Computed values

Na2HgO2 in I4/mmm by HSE06@PBE -> computed E_gap 3.09 eV
zinc-blende gallium arsenide by DFT-PBE (remark: doubtful: the gap is so narrow that the bands may be crossed or inverted) -> computed E_gap 0.06 eV [experiment: band gap 1.35 eV (direct)]
SnCdZnTe3 in P3m1 by HSE06@PBE -> computed E_gap 0.92 eV
rutile germanium dioxide in P42/mnm, -0.5% (001) biaxial strain by DFT-PBE -> computed E_gap 1.68 eV [experiment: unstrained GeO2 (rutile, P42/mnm): band gap 4.68 eV (10 K, optical absorption)]
SrMg2As2 in P-3m1 by HSE06@PBE -> computed E_gap 1.97 eV
YAuO2 in P63/mmc by hybrid DFT (HSE06) -> computed E_gap 3.65 eV
AlSb in F-43m, +3.6% shear strain between [001] and [110] by DFT-PBE -> computed E_gap 0.88 eV [experiment: unstrained AlSb (zincblende, F-43m): band gap 1.6 eV (0 K)]
Ge3Si in P-4m2, +4.5% uniaxial strain along [001], other dimensions held by hybrid DFT (HSE06) -> computed E_gap 0.61 eV
cubic boron arsenide, uniaxial strain ∥ [110]: -0.75% by HSE06@PBE -> computed E_gap 1.75 eV [experiment: unstrained BAs (zincblende, F-43m): band gap 1.82 eV]
boron nitride in Fmm2 by GW (G0W0@PBE) -> computed E_gap 4.96 eV [experiment: BN (hexagonal, P63/mmc): band gap 6.4 eV (approximate)]
GeSiC2 in R3m, -2.4% (11-20) biaxial strain by GFN1-xTB (tight binding) -> computed E_gap 0.66 eV
B1 lead selenide, -1.5% biaxial strain in (111), no Poisson relaxation by PBE0 -> computed E_gap 1.11 eV [experiment: unstrained PbSe (Fm-3m): band gap 0.26 eV (295 K, optical absorption edge)]